First-principles data

Q: What does r²SCAN give for Cs2 F6 La1 Li1 [Fm-3m]?
A: The enthalpy of formation is -3.54 eV atom⁻¹.

Q: What does PBEsol give for O3 Se3 W2 [Cmmm]?
A: The atomic volume is 20.3 A^3/atom.

Q: What does MACE-MPA-0 (machine-learned potential) give for Ag1 In1 O1 [P4/mmm]?
A: The modulus of rigidity (Hill average) is 6.69 GPa, the isotropic Young's modulus in the Voigt–Reuss–Hill (VRH) scheme is 19.53 GPa, the second-order elastic constant C11 is 94.59 GPa, the second-order elastic constant C12 is 75.33 GPa, the second-order elastic constant C13 is 67.60 GPa and the second-order elastic constant C33 is 143.6 GPa.

Q: What does PBE give for Ca1 Hf1 P4 Pd4 [C2/m] (ε_[010] = -1%, uniaxial)?
A: The longest Pd–neighbour distance in the first coordination sphere is 3.056 Å and the average strain perpendicular to the loading direction is 0.472 %.

Q: What does PBE give for Al2 Hf1 O6 Sr1 [Imm2] ((100) biaxial strain, ε = +1%)?
A: The atomic volume is 10.7 A^3/atom.

Q: What does PBEsol give for Be1 S4 Zn3 [P3m1]?
A: The atomic volume is 18.0 A^3/atom.

Q: What does PBE+D3(BJ) give for Ge1 P1 Sb1 Sn1 [R3m]?
A: The N(E) within ~0.2 eV of EF is 0.273 states/eV per atom and the average electron speed at the Fermi level is 5.491 10⁵ m/s.

Q: What does SevenNet-0 (machine-learned potential) give for C2 Nb1 Ta1 [Imma]?
A: The enthalpy of formation is -0.59 eV atom⁻¹.

Q: What does PET-OMAD-S (machine-learned potential) give for Ge1 Si1 [P3m1] (at 1 gigapascals)?
A: The atomic volume is 21.0 A^3/atom.

Q: What does PET-OMat-S (machine-learned potential) give for Bi1 Li2 Nb1 O6 [R3]?
A: The modulus of rigidity (Hill average) is 64.24 GPa, the isotropic Young's modulus in the Voigt–Reuss–Hill (VRH) scheme is 159.7 GPa, the second-order elastic constant C11 is 177.1 GPa, the second-order elastic constant C12 is 51.84 GPa, the second-order elastic constant C13 is 68.60 GPa and the second-order elastic constant C33 is 205.0 GPa.

Task: estimate the r²SCAN result for Al1 Ga2 Li3 S3 Se3 [Cm] (remark: doubtful).
Answer: hole effective mass (harmonic mean over directions) 0.429 mₑ

Q: What does PBEsol give for iron (Fe) [Fm-3m] (remark: doubtful)?
A: The N(E) within ~0.2 eV of EF is 1.631 states/eV per atom, the average electron speed at the Fermi level is 3.735 10⁵ m/s, the modulus of rigidity (Hill average) is 189.6 GPa, the isotropic Young's modulus in the Voigt–Reuss–Hill (VRH) scheme is 474.8 GPa, the second-order elastic constant C11 is 473.1 GPa and the second-order elastic constant C12 is 242.1 GPa.
In the lab, Fe (Im-3m) shows a shear modulus of 81.6 GPa (293 K) and a Young's modulus of 211.9 GPa (single crystal, resonant ultrasound at room temperature).

Q: What does rev-vdW-DF2 give for Br2 Cr2 I1 P1 [Pmm2] (shear strain of +4.5% between the [100] and [001] directions)?
A: The average distance from each atom to its closest neighbor is 2.487 Å, the shortest P nearest-neighbour distance is 2.330 Å and the longest P–neighbour distance in the first coordination sphere is 2.339 Å.

Task: estimate the PW91 result for CsCl-type nickel monoaluminide.
Answer: N(E) within ~0.2 eV of EF 0.411 states/eV per atom and average electron speed at the Fermi level 7.391 10⁵ m/s

Q: What does PBE+U give for Ba2MnGe2O7 [P-421m]?
A: The enthalpy of formation is -2.63 eV atom⁻¹.

Q: What does WC give for rock-salt erbium monosulfide (+2.4% [001] uniaxial strain, lateral dimensions fixed) (remark: not the ground state)?
A: The N(E) within ~0.2 eV of EF is 7.585 states/eV per atom, the average electron speed at the Fermi level is 0.303 10⁵ m/s, the spin polarization around the Fermi energy is -97.53 % and the largest on-site spin moment is 2.284 μ_B.

Task: estimate the MACE-MPA-0 (machine-learned potential) result for Hf3 N4 O6 Zr3 [Cm].
Answer: modulus of rigidity (Hill average) 75.89 GPa, isotropic Young's modulus in the Voigt–Reuss–Hill (VRH) scheme 199.1 GPa, VRH Poisson's ratio 0.312, longitudinal acoustic velocity (polycrystalline average) 6.336 km/s, transverse sound velocity vt of the polycrystalline aggregate 3.313 km/s and Debye temperature (elastic) 453.2 K

Task: estimate the PET-OMAD-S (machine-learned potential) result for C4 Mo1 Nb1 Ta2 [Cm] ((001) biaxial strain, ε = +1.6%).
Answer: elastic strain energy 8.974 meV/atom and mean in-plane stress (negative in compression) 7.978 GPa

Task: estimate the PET-MAD-S 1.6+D3(BJ) (machine-learned potential) result for Al1 B7 N4 P4 [Pmm2] (remark: without LO-TO splitting).
Answer: highest phonon wavenumber at q = 0 (without LO–TO splitting) 1320 cm^-1

Task: estimate the rev-vdW-DF2 result for Ca2 Se3 Te3 Zr2 [Amm2] (at the lattice parameters of Pb2Zr2Se3Te3).
Answer: average distance from each atom to its closest neighbor 2.808 Å and mean distance between the calcium site and the 2 closest atoms 2.988 Å

Q: What does PBEsol give for Ga6PAs2Sb3 [Pm] (on the lattice of In6PAs2Sb3)?
A: The B0 is 18 GPa.

Task: estimate the PBEsol result for Ni2 Pt1 [Immm].
Answer: calculated density 14.31 g/cc, average distance from each atom to its closest neighbor 2.539 Å, a-axis length 2.631 Å, lattice parameter b 3.562 Å, unit cell dimension c 7.734 Å and mean distance between the nickel site and the 12 closest atoms 2.574 Å

Task: estimate the PBE result for Hf2MoN3 [I4/mmm].
Answer: enthalpy of formation -1.18 eV atom⁻¹

Q: What does PBE+U give for SbNiO3 [R3]?
A: The atomic volume is 12.0 A^3/atom.